GGA-PBEsol run on IrCuSbAs (P3m1), same cell size and shape as CoCuSbAs finished: theoretical band gap = 0.00 eV
HSE06@PBE run on La2LuAlO6 (C2/m) finished: theoretical band gap = 5.94 eV
HSE06@PBE run on beta-BiI, uniaxial [100] strain of +2% finished: theoretical band gap = 1.00 eV; vs measured: BiI (C2/m): band gap 0.12 eV (at 316 K, by angle-resolved photoemission, on a single crystal)
PBE+D3(BJ) run on GaNbS2Se2 (P3m1), same cell size and shape as ScNbS2Se2 finished: theoretical band gap = 0.00 eV